First-principles data

crystal; symmetry; case; functional; remark; result; expt.
Pb₂CuWS₆; I4/m; -; PET-MAD-S 1.6 (machine-learned potential); -; average volume per atom 20.6 A^3/atom; -
Ca3SeTe2; P-6m2; -; DFT-PBEsol; -; "a 4.273 Å; c-axis lattice parameter 11.17 Å; theoretical density 4.271 g/cm^3; average nearest-neighbor distance 3.071 Å"; -
Pb₂SSe; P4/mmm; +2.4% biaxial strain in the (001) plane; SCAN; -; "total energy per atom referenced to zero strain 12.61 meV/atom; mean in-plane stress σ∥ (positive = tensile) 2.974 GPa"; -
ScVPSb; P6₃mc; at 20 GPa; PW91; doubtful; DOS within ~0.2 eV of EF 0.244 states/eV per atom; -
face-centered cubic copper; -; -; EAM (force field); -; average volume per atom 12.0 A^3/atom; volume 11.81 Å³/atom (diffraction)
InAlSb2; Pmc21; -; DFT-PBEsol; -; ΔHf -0.08 eV/atom; -
EuBaHfTiO₆; F4̄3m; -1% biaxial strain in the (001) plane; DFT (r2SCAN); -; net spin moment 0.70 μ_B/atom; -
HfSiP₂Cl₂; Pm; at 0.5 GPa; r2SCAN+D3(BJ); -; average volume per atom 23.4 A^3/atom; -
CaTiB₄C₄; P4/m; -2% biaxial strain in the (001) plane; DFT-PBEsol; -; "DOS within ~0.2 eV of EF 0.134 states/eV per atom; total energy per atom referenced to zero strain 19.73 meV/atom; mean in-plane stress σ∥ (positive = tensile) -17.59 GPa"; -
2H-copper scandium oxide; P6₃/mmc; -; WC; -; calculated band-gap energy 2.32 eV; CuScO2 (phase not stated): optical gap 3.3 eV
Ta₂S₅; I4/mmm; -; DFT-PBEsol; -; DOS within ~0.2 eV of EF 0.419 states/eV per atom; -
Na₂Sb₂TeSe₃; Pm; -2% biaxial strain in the (001) plane; DFT-PBEsol; -; lowest ω_opt(Γ) (< 0 if imaginary) 41.95 cm-1; -